First-principles data

orthorhombic Au2CuPdIn3Sn (Pmm2, No. 25) (3 + 3 superlattice) was studied in DFT (PBE), where its cell volume per atom equals 20 Å³/atom.
hexagonal NbWS4 (P-6m2, No. 187) was studied in GFN1-xTB (tight binding), where its cell volume per atom equals 17 Å³/atom.
Within DFT (PBEsol), LiCuSb (P63mc) is found to have a cell volume per atom of 17 Å³/atom.
trigonal Y4AlGaN6 (P-3m1, No. 164) (2 + 2 superlattice) was studied in PET-OMAD-S (machine-learned potential), where its cell volume per atom equals 12 Å³/atom.
Within WC, tetragonal SnSiC2 (P-4m2, No. 115) is found to have a cell volume per atom of 13 Å³/atom.
monoclinic TaNbSb4 (P2/m, No. 10) (1 + 1 superlattice) was studied in WC, where its cell volume per atom equals 23 Å³/atom.
Within DFT (r2SCAN), monoclinic ZrSnO4 (P2_1/c, No. 14) is found to have a cell volume per atom of 13 Å³/atom.
body-centered cubic vanadium was studied in DFT (LDA), where its cell volume per atom equals 13 Å³/atom. Experiment gives it a volume of 13.78 Å³/atom (diffraction).
AgCu3Ni2AlSn (Pmm2) (2 + 2 superlattice) was studied in DFT (PBEsol), where its cell volume per atom equals 13 Å³/atom.
Within PET-OMat-S (machine-learned potential), orthorhombic CaMgAsBr (Pmm2, No. 25) is found to have a cell volume per atom of 33 Å³/atom.
FeCoPdNi (Pmmm) was studied in DFT (PBEsol), where its cell volume per atom equals 12 Å³/atom.
Within SevenNet-l3i5 (machine-learned potential), hexagonal Cu2ScGaO4 (P-6m2, No. 187) (2 + 2 superlattice) is found to have a cell volume per atom of 12 Å³/atom.
Within PET-OMAD-S (machine-learned potential), tetragonal YAuZn (I4mm, No. 107) is found to have a cell volume per atom of 20 Å³/atom.
rhombohedral ScInAlGaO6 (R3, No. 146) (2 + 2 superlattice) was studied in DFT (PBE), where its cell volume per atom equals 11 Å³/atom.
Within DFT (PBE), trigonal H2CaCdO2Cl2 (P3m1, No. 156) (2 + 2 superlattice) is found to have a cell volume per atom of 16 Å³/atom.
orthorhombic VGeO4 (Cmmm, No. 65) (1 + 1 superlattice) was studied in DFT (PBEsol), where its cell volume per atom equals 10 Å³/atom.
Ga4AsPSb2 (P-4m2) (2 + 2 superlattice) was studied in PBE+D3(BJ), where its cell volume per atom equals 25 Å³/atom.
Within SevenNet-0 (machine-learned potential), hexagonal Ta4NbVN6 (P-6, No. 174) (2 + 2 superlattice) is found to have a cell volume per atom of 11 Å³/atom.
Within DFT (PBEsol), BaSrTi2O6 (P4/mmm) (2 + 2 superlattice) is found to have a cell volume per atom of 12 Å³/atom.
tetragonal TmFe2SiGe (I4mm, No. 107) (1 + 1 superlattice) was studied in DFT (PBE), where its cell volume per atom equals 16 Å³/atom.
Within MACE-MPA-0+D3(BJ) (machine-learned potential), monoclinic molybdenum sulfide selenide (MoSeS) (Pm, No. 6) (1 + 1 superlattice) is found to have a cell volume per atom of 19 Å³/atom.
Within PET-OMat-S (machine-learned potential), hexagonal Co3Si2 (P-6m2, No. 187) is found to have a cell volume per atom of 12 Å³/atom.
orthorhombic InAlAs2 (Pmc2_1, No. 26) was studied in MACE-MPA-0 (machine-learned potential), where its cell volume per atom equals 26 Å³/atom.
Within PET-OMAD-S (machine-learned potential), hexagonal TiMoGe2 (P-6m2, No. 187) is found to have a cell volume per atom of 16 Å³/atom.
Ge2SnSiO8 (P1) (2 + 2 superlattice) was studied in RPBE, where its cell volume per atom equals 17 Å³/atom.
orthorhombic SiGe (Pmma, No. 51) (2 + 2 superlattice) was studied in SevenNet-0 (machine-learned potential), where its cell volume per atom equals 22 Å³/atom.
orthorhombic PdNiZn2 (Pmmm, No. 47) was studied in DFT (PBEsol), where its cell volume per atom equals 13 Å³/atom.
Within PET-MAD-S 1.6 (machine-learned potential), monoclinic Hf3ZrC2N2 (Pm, No. 6) is found to have a cell volume per atom of 12 Å³/atom.
Within DFT (r2SCAN), cubic gallium antimonide is found to have a cell volume per atom of 29 Å³/atom.
rhombohedral La2CF (R-3m, No. 166) was studied in PET-MAD-S 1.6 (machine-learned potential), where its cell volume per atom equals 20 Å³/atom.
tetragonal ZnCdTe2 (P-4m2, No. 115) was studied in DFT (PBEsol), where its cell volume per atom equals 31 Å³/atom.
Within EAM (force field), Ta2WCo (Fm-3m) is found to have a cell volume per atom of 16 Å³/atom.